| Compound | Symmetry | System | Theory | Remark | Highest zone-center phonon frequency [cm-1] | experimental value |
|---|---|---|---|---|---|---|
| In2Au4AsBi | Fmmm | on the lattice of In2Au4SbBi | r2SCAN | without LO-TO splitting | 121 | - |
| cubic CdTe | - | +4.5% shear strain between [001] and [110] | HSE06 | without LO-TO splitting | 138 | unstrained CdTe (F-43m): highest zone-centre phonon 141 cm⁻¹ (Raman scattering) |
| HfSe2 | #166 | on the lattice of TiSe2 | r²SCAN+rVV10 | without LO-TO splitting | 247 | - |
| CsBi2F7 | Cmmm | +1.5% uniaxial strain along [001], other dimensions held | PBEsol | without LO-TO splitting | 443 | - |
| Cd2C3 | C2/m | - | HSE06 | without LO-TO splitting | 1723 | - |
| RuNi2Ag | #166 | - | PBEsol | without LO-TO splitting | 265 | - |
| Sc2Te2Se | #9 | - | HSE06 | without LO-TO splitting | 281 | - |
| MoNi4 | #87 | - | HSE06 | without LO-TO splitting | 264 | - |
| K2NaInF6 | #87 | - | SevenNet-l3i5 (machine-learned potential) | without LO-TO splitting | 474 | - |
| Zr2SnS3Se3 | #156 | - | r²SCAN+D3(BJ) | without LO-TO splitting | 346 | - |
| SrY2O4 | Cmcm | - | r2SCAN | without LO-TO splitting | 601 | - |
| Li2GeSe3 | Imm2 | +2% biaxial strain in the (001) plane, other dimensions held | PET-MAD-S 1.6+D3(BJ) (machine-learned potential) | without LO-TO splitting | 356 | - |